Calculated properties

## Sr2TiSnO6 in #123, keeping the Ba2TiSnO6 lattice
PBE+U results
calculated bandgap energy: 1.9 eV

## NaGa4 in #139
DFT (PBEsol) results
remark: without LO-TO splitting
ω_max(Γ): 248 cm⁻¹

## BaLa3Ni2O8 in #38
PBE+U results
formation enthalpy: -2.9 eV per atom

## Sb2Se3, 2D sheet
HSE06@PBE results
conduction band minimum below the vacuum level: 4.1 eV

## BaSiN2 in #64, uniaxial strain ∥ [010]: +2%
DFT (PBE) results
lattice constant a: 5.643 angstrom
cell parameter along the b axis: 11.82 angstrom
c-axis length: 7.612 angstrom
calculated density: 5.060 g/cc
average nearest-neighbor distance: 2.016 angstrom
shortest N–X distance (X in the first shell): 1.733 angstrom
experiment: BaSiN2 (Cmce): a = 5.605, b = 11.361, c = 7.585 Å (150 K, diffraction, on the paper's own axes)

## Pt3NiGe2Si2 in #6
PET-OMat-S (machine-learned potential) results
mean atomic volume: 15 Å³ per atom

## LuTiSi2O7 in #15
r2SCAN meta-GGA results
net magnetic moment μ: 0.1 Bohr magnetons per atom

## HfZrSi2 in Pmc21, +1.6% biaxial strain in the (010) plane
DFT (PBE) results
lattice constant a: 3.858 angstrom
cell parameter along the b axis: 5.243 angstrom
c-axis length: 7.073 angstrom
calculated density: 7.566 g/cc
average nearest-neighbor distance: 2.614 angstrom
shortest Hf–X distance (X in the first shell): 2.732 angstrom

## Tl3AsSe2S in #8, uniaxial strain ∥ [001]: -0.8%
DFT (PBE) results
reciprocal of the direction-averaged inverse hole effective mass: 0.451 m_e
strain-induced change in total energy: 0.115 meV atom⁻¹
uniaxial normal stress (compression negative): -0.146 GPa

## YC6 in #221
rSCAN results
calculated bandgap energy: 0.0 eV

## 2H-SiC in #186, (0001) biaxial strain, ε = +0.75%
DFT-LDA results
mean atomic volume: 10 Å³ per atom
experiment: unstrained SiC (P63mc): volume 10.34 Å³/atom (diffraction)

## Hf3S4Se2, 2D sheet, uniaxial strain of +1% in the sheet plane, transverse to the shortest primitive vector
DFT-LDA results
conduction band minimum below the vacuum level: 5.3 eV

## ZrSnSe4, 2D sheet, uniaxial strain of +0.5% in the sheet plane, transverse to the shortest primitive vector
DFT (PBEsol) results
lattice constant a: 3.704 angstrom
cell parameter along the b axis: 6.732 angstrom
average nearest-neighbor distance: 2.685 angstrom
vertical distance between the top and bottom atoms: 3.193 angstrom
shortest Zr–X distance (X in the first shell): 2.674 angstrom
maximum distance from Zr to its first-shell neighbors: 2.718 angstrom

## GeSnS2Se2, 2D sheet, keeping the ZrSnS2Se2 lattice
DFT (PBEsol) results
remark: without LO-TO splitting
ω_max(Γ): 329 cm⁻¹

## K2Te3 in #62, under +2.4% shear between [010] and [001]
PBE+D3(BJ) results
reciprocal of the direction-averaged inverse hole effective mass: 1.445 m_e
strain-induced change in total energy: 0.498 meV atom⁻¹
stress in shear: 0.184 GPa

## WC3O8 in #5, 8 GPa
MACE-MPA-0 (machine-learned potential) results
mean atomic volume: 9 Å³ per atom

## SrMn3Ni6P5 in #194
DFT (PBE) results
calculated band gap on the k-point mesh, which may exceed the true gap (0 if below 0.1 eV): 0.00 eV

## 1T-TiSe2 in P-3m1, -2% biaxial strain in the (0001) plane
rev-vdW-DF2 results
remark: without LO-TO splitting
ω_max(Γ): 308 cm⁻¹

## ZrSi2Ge3 in #156
PET-OMat-S (machine-learned potential) results
remark: without LO-TO splitting
ω_max(Γ): 360 cm⁻¹

## HgMg2SeTe2 in #156, (0001) biaxial strain, ε = +2.4%
PBE+D3(BJ) results
calculated E_g (direct): 0.629 eV

## MgCd2ZnTe4 in #8, under +1.5% shear between [100] and [010]
r2SCAN meta-GGA results
reciprocal of the direction-averaged inverse hole effective mass: 0.281 m_e
strain-induced change in total energy: 0.283 meV atom⁻¹
stress in shear: 0.180 GPa

## MoWS2Se2 in #187
PBE+D3(BJ) results
reciprocal of the direction-averaged inverse hole effective mass: 0.753 m_e

## HgZnSeTe in R3m
Stillinger-Weber (force field) results
mean atomic volume: 28 Å³ per atom

## InGaO2 in #160
DFT-LDA results
electronic density of states near the Fermi level (within about 0.2 eV): 0.125 states/eV per atom